crystal & symmetry & case & functional & polycrystalline shear modulus in the Voigt-Reuss-Hill approximation [GPa] & Young's modulus E in the Hill approximation [GPa] & stiffness matrix element C11 [GPa] & stiffness matrix element C12 [GPa] & stiffness matrix element C44 [GPa] & expt. \\
\hline
zinc(II) selenide & F-43m & lattice parameters set to ZnS values & r²SCAN & 26.59 & 74.32 & 139.2 & 112.2 & 41.74 & unstrained ZnSe (F-43m): shear modulus 29.1 GPa, Young's modulus 70 GPa (polycrystal, CVD); unstrained ZnSe (cubic, F-43m): C11 81 GPa (293 K); unstrained ZnSe (zinc blende, F-43m): C12 52.4 GPa; unstrained ZnSe (zincblende, F-43m): C44 39.4 GPa (Brillouin scattering) \\